Computed values

Compound & Space group & Case & experiment & Method & Remark & Result \\
\hline
Ti$_5$C$_2$N$_3$ & C2/m, #12 & tungsten incorporated on the titanium sublattice (WTi) (next to 4 C and 2 N), 1 in 15 & - & PBE & - & lattice constant a 10.04 Å; lattice constant b 3.025 Å; lattice constant c 7.432 Å; mean distance from the doped site to its 6 nearest neighbours 2.159 Å; change in volume per atom 0.192 % \\
Mn$_2$PAs (010) & Pmc2$_1$, #26 & 5.9 Å film & - & PBEsol & - & surface energy 2.29 J/m² \\
AlBi2FeO6 & R3 & neutral vacant iron site (Va_Fe), 40-atom supercell, referenced to the pure elements & - & PBEsol & not the ground state & formation energy 3.36 eV \\
Cd4S2SeTe & R3m & - & - & MACE-MPA-0 (machine-learned potential) & - & formation energy -0.57 eV per atom \\
ZrHf$_2$Se$_6$ & P$\bar{3}$1m, #162 & sheet, 1 layer & - & HSE06@PBE & - & computed smallest direct gap 2.293 eV \\
RhPt$_2$ & - & (0001) film, about 14 Å thick ({111} on the underlying cubic axes), with Ni for the outermost Pt & - & PBE & doubtful & net magnetic moment 0.56 μB per atom \\
HgCdTe$_2$ (11$\bar{2}$0) & P3m1, #156 & 11.5 Å film & - & PBE & - & electron affinity 4.18 eV \\
Ni$_2$PdPtSiGe$_3$ & Pm, #6 & - & - & BLYP & - & volume 16.1 Å³ per atom \\
M'-TaLuO$_4$ & - & - & a = 5.237, b = 5.424, c = 5.058 Å (M'-type fergusonite, P2/a, ceramic, P2/a setting, powder XRD, on the paper's own axes); TaLuO4 (phase not stated): density = 9.75 g/cm³ & PBEsol & - & lattice constant a 5.057 Å; lattice constant b 5.386 Å; lattice constant c 5.230 Å; density 9.851 g/cm³; mean distance to the nearest neighbour 1.971 Å; β of the conventional cell 96.40 ° \\
Au2AgSn & Cmcm & (001) surface, 9.8 Å film & - & r²SCAN & doubtful & density of states within about 0.2 eV of the Fermi level 0.320 states/eV per atom \\
HfZrTiN3 & P3m1 & (11-20) surface, 9.4 Å film & - & r²SCAN & - & work function 2.92 eV \\
AlCuLi$_6$ & P$\bar{6}$m2, #187 & - & - & PET-OMAD-S (machine-learned potential) & - & formation energy 0.00 eV per atom \\
cubic SnBaO$_3$ & - & - & band gap = 3.1 eV (perovskite) & HSEsol & - & computed band gap 2.47 eV \\
LiNbO3-type ZnTiO3 & R3c & - & - & PET-MAD-S 1.6 (machine-learned potential) & - & volume 10.3 Å³ per atom \\
permingeatite (Cu$_3$SbSe$_4$) & - & (100)-oriented surface, 11.5 Å film & bulk Cu3SbSe4 (stannite type, I-42m): band gap = 0.3 eV (298 K) & PBE & - & computed band gap 0.00 eV \\
HfW$_3$S$_8$ & P$\bar{6}$m2, #187 & - & - & PBE+D3(BJ) & - & density of states within about 0.4 eV of the Fermi level 0.108 states/eV per atom \\